According to r²SCAN+rVV10, ordered CaMnRhAs0.5P1.5 (C2) has a calculated band gap of 0.00 eV.

According to r2SCAN, Al6TeSe5 (C2/m) has a density of states within about 0.4 eV of the Fermi level of 0.364 states/eV per atom, a highest zone-centre vibration of the computed cell of 306.7 cm⁻¹ and an energy of mixing from AlTe and AlSe in the Fm-3m structure of 8.557 meV/atom.

At the r2SCAN level, AgZnAlS3 (Cm) shows a calculated smallest direct gap of 1.978 eV.

At the HSE06 level, ZrTa2Ru3 (P4/mmm) shows a density of states within about 0.2 eV of the Fermi level of 0.592 states/eV per atom.

According to PBEsol, ordered Mg0.5Hg0.5S (P-4m2) (at 2 GPa) has a lowest optical phonon at the zone centre (negative if imaginary) of 46.68 cm⁻¹, a mean lattice thermal conductivity at 300 K of 2.236 W/(m K), a lattice thermal conductivity across the c axis at 300 K of 2.722 W/(m K), a lattice thermal conductivity along the c axis at 300 K of 1.263 W/(m K) and a mean lattice thermal conductivity at 300 K with a single isotope of each element of 2.255 W/(m K).

According to PBEsol, Be3CdZn2S6 (P3m1) has an elastic Debye temperature of 410.3 K.

According to PBE0, LiTaOsGe (F-43m) has a calculated smallest direct gap of 2.827 eV.

At the r2SCAN level, La3LuN2Se2F2 (Cm) shows a formation energy of -2.63 eV per atom.

According to PET-OMat-S (machine-learned potential), ordered CaCuSb0.25As0.75 (I4mm) (at 20 GPa) (remark: without LO-TO splitting) has a highest zone-center phonon frequency of 306 cm⁻¹.

At the HSE06 level, CdHgZn2S4 (Cm) (at 2 GPa) (remark: without LO-TO splitting) shows a highest zone-center phonon frequency of 328 cm⁻¹.

At the TPSS level, CdSiN2 (I-42d) shows a volume of 12.0 Å³ per atom.

According to HSE06, YCoAl5 (P4/mmm) has an elastic constant C33 of 219.4 GPa, an elastic constant C44 of 71.91 GPa, a Poisson's ratio (Hill average) of 0.188, a longitudinal speed of sound in a polycrystal of 7.210 km/s, a transverse speed of sound in a polycrystal of 4.471 km/s and an elastic Debye temperature of 571.2 K.

At the r2SCAN level, PdCu2 (C2/m) (at 4 GPa) shows a longest distance from Pd to its first shell of neighbours of 2.742 Å and a change in volume of -2.203 %.

At the HSE06 level, Ti2VSi2Ge (Cmmm) shows a volume of 14.2 Å³ per atom.

At the RS-DDH level, As2SO6 (C2/c) shows a calculated smallest direct gap of 6.444 eV.

According to PET-MAD-S 1.6 (machine-learned potential), PbInN (P4/nmm) (remark: without LO-TO splitting) has a highest zone-center phonon frequency of 514 cm⁻¹.

According to HSE06, In2Al2NP3 (C2) (on the lattice of Ga2Al2NP3) has a calculated smallest direct gap of 1.319 eV.

According to r²SCAN+rVV10, GaAl2BAs4 (Pmm2) has a volume of 20.3 Å³ per atom.

At the HSE06 level, Pt2SSeTe2 (R3m) shows a density of states within about 0.2 eV of the Fermi level of 0.303 states/eV per atom.

According to HSE06, Sn4MgSe2Te3 (R3m) (on the lattice of Pb4MgSe2Te3) has a calculated smallest direct gap of 0.533 eV.

At the PET-OMat-S+D3(BJ) (machine-learned potential) level, OsPSb (Pmn2_1) shows a shear modulus (Hill average) of 115.4 GPa, a Young's modulus (Hill average) of 282.2 GPa, a Poisson's ratio (Hill average) of 0.223, a longitudinal speed of sound in a polycrystal of 5.503 km/s, a transverse speed of sound in a polycrystal of 3.288 km/s and an elastic Debye temperature of 415.1 K.

According to r2SCAN, TeO2 (tellurium(IV) oxide) (C2) (+1.5% biaxial strain in the (100) plane) (remark: without LO-TO splitting) has a highest zone-center phonon frequency of 775 cm⁻¹. Experiment gives TeO2 (P41212) a highest zone-centre phonon of 786 cm⁻¹ (at 85 K, by Raman scattering, on a single crystal).

According to PET-MAD-S 1.6 (machine-learned potential), Al3AsSb2 (P-3m1) has a shear modulus (Hill average) of 32.27 GPa, a Young's modulus (Hill average) of 84.17 GPa, an elastic constant C11 of 110.7 GPa, an elastic constant C12 of 47.65 GPa, an elastic constant C13 of 54.88 GPa and an elastic constant C33 of 107.9 GPa.

According to r2SCAN, 33R-SiC (R3m) (+1% biaxial strain in the (11-20) plane) has a volume of 10.5 Å³ per atom. Experimentally, unstrained SiC (P3m1) has a volume of 10.35 Å³/atom (diffraction).